Computed values

tetragonal Pt$_5$Au (P4/mmm), (110) slab, d$_{slab}$ = 9.9 Å / DFT-HSE06 / computed band gap 0.00 eV
hexagonal LaRhSn (P$\bar{6}$2m), (10$\bar{1}$0) slab, d$_{slab}$ = 19.3 Å / DFT-HSE06 / computed band gap 0.00 eV [observed: bulk LaRhSn (P-62m): band gap = 0 eV (a metal, no gap)]
tetragonal YAu$_2$ (I4/mmm), (001) slab, d$_{slab}$ = 17.9 Å / DFT-HSE06 / computed band gap 0.00 eV
monoclinic Au$_3$InSbBi (P2$_1$/m), (010) slab, d$_{slab}$ = 4.1 Å / GAM / computed band gap 0.00 eV
triclinic Au$_3$Ge$_2$ (P$\bar{1}$), (010) slab, d$_{slab}$ = 15.8 Å / DFT-PBEsol / computed band gap 0.00 eV
CaScZnGa, (110) film, thickness ~7 Å, La replacing the outermost Ca atoms / DFT-HSE06 / computed band gap 0.00 eV
tetragonal ordered HfSi$_{0.5}$Ge$_{0.5}$O$_4$ (I$\bar{4}$m2) / optB88-vdW / computed band gap 4.44 eV
monoclinic Hf$_2$SnS$_2$Se$_4$ (Cm) / rev-vdW-DF2 / computed band gap 0.27 eV
trigonal PdAu$_3$In$_3$Sn$_3$ (P3m1), (11$\bar{2}$0) slab, d$_{slab}$ = 4.4 Å / HISS / computed band gap 0.00 eV
orthorhombic TiVO$_4$ (Imm2), (010) slab, d$_{slab}$ = 3.8 Å / DFT-r2SCAN / computed band gap 0.36 eV
lithium tungstate(IV) / DFT-HSE06 / computed band gap 5.27 eV [observed: Li2WO4 (R-3): optical gap = 3.5 eV (indirect-transition Tauc fit, Kubelka-Munk Tauc plot)]
RhClI2 (C2/m) / r2SCAN+D3(BJ) / computed band gap 1.07 eV
Fe6IrPtAl8 (I4/mmm) / DFT-PBEsol / computed band gap 0.00 eV
Ba$_2$As, (100) film, approximately 10 Å thick / DFT-PBEsol / computed band gap 0.00 eV
Nb2CuZn3 (P63/mmc), (10-10) surface, 8.7 Å film / DFT-HSE06 / computed band gap 0.00 eV
orthorhombic Mo$_2$C (dimolybdenum carbide) (Pnnm), (010) slab, d$_{slab}$ = 10.4 Å / HISS+SOC / computed band gap 0.00 eV [observed: bulk MoC0.5 (alloy, β, hexagonal, P63/mmc): band gap = 0 eV (a metal, no gap)]
monoclinic ordered Sn$_{0.5}$Si$_{2.5}$N$_4$ (Pm) / MS2 / computed band gap 3.26 eV
Ag2HgSI2 (Cmc21), (100) surface, 13.6 Å film / r2SCAN+rVV10 / computed band gap 1.94 eV
TbTi2Ga4(101) (I4/mmm), t_film = 12.6 Å / PBEsol+DMFT (remark: 4f levels left out) / computed band gap 0.00 eV
monoclinic TaPt$_2$Se$_2$S$_3$Te (Cm) / vdW-DF3-opt1 / computed band gap 0.00 eV
trigonal CsKNaP (P$\bar{3}$m1) / HSE12s / computed band gap 0.92 eV
orthorhombic HfZr$_2$Ru$_3$Co$_3$Al$_3$ (Imm2) / DFT-PBEsol / computed band gap 0.00 eV
CaZnGa3 (I-4m2), (100) surface, 8.3 Å film / r2SCAN+D4 / computed band gap 0.00 eV
K4AgCl5 (I4), (100) surface, 14.3 Å film / r2SCAN+D4 / computed band gap 3.59 eV